DFT results

Compound	Symmetry	Case	Theory	Remark	Result	measured
PdSnF6	P-31c	Cr substituting for Pd, 1 in 6	HSE06	doubtful: the cells may be in different spin or electronic states, so their differences needn't come from the stated change	net spin magnetic moment per cell 6 μ_B	-
rhombohedral CGaZr2	No. 160	-	r²SCAN	-	DOS within ~0.2 eV of E_F 0.317 states/eV per atom; average Fermi velocity 4.984 10⁵ m/s	-
Cd2ZnS3	Pmn21	(100) surface, 8.0 Å film	GGA-PBEsol	-	ionization energy 6.05 eV	-
tetragonal SnTiZr	No. 139	-	HISS	doubtful	maximum local spin moment 1.100 μ_B	-
tetragonal Ge5TeY8	No. 82	Ni substituting for Ge (site 1 of 2), substituted fraction x = 1/10	HSE06	-	substitutional energy 1.74 eV	-
rhombohedral Al2NiSr	No. 166	(11-20) surface, film 8.3 angstroms in thickness	MACE-MPA-0 (machine-learned potential)	-	γ_surf 0.99 J/m²	-
rhombohedral ordered Zr0.75Ti0.25Te2	No. 166	free-standing 2D crystal, 2L	HSE06+D3(BJ)	-	calculated band-gap energy 0.00 eV	-
tetragonal NaRbSe	No. 129	(100) surface, film 12.0 angstroms in thickness	r²SCAN	-	ionization energy 3.89 eV	-
monoclinic ordered Mg0.25Zn0.75S	No. 8	Ga substituting for Zn (site 1 of 3), substituted fraction x = 1/12	vdW-DF-C09	doubtful: the moment doesn't fit the electron count, so bands are partly filled on this k-mesh	calculated widest gap in the density of states around E_F 1.680 eV; calculated gap between the highest occupied and lowest unoccupied levels 0.000 eV	Mg0.25Zn0.75S (alloy, P63mc): band gap 3.95 eV (film, 300 K, optical transmission)
monoclinic ordered Mg0.5Zn0.5SnO2	No. 6	neutral Mg on the Sn site (site 1 of 2), supercell size: 32 atoms, reference: pure elements	r2SCAN+D3(BJ)	-	formation energy E_f -2.44 eV	-
tetragonal CoRuSi2Y2	No. 115	-	HISS	-	DOS within ~0.4 eV of E_F 0.354 states/eV per atom	-
hexagonal Ge2Hf	No. 180	(0001) surface, film 7.0 angstroms in thickness	HSE06	doubtful: it includes the strain energy of another functional's geometry	γ_surf 1.74 J/m²	-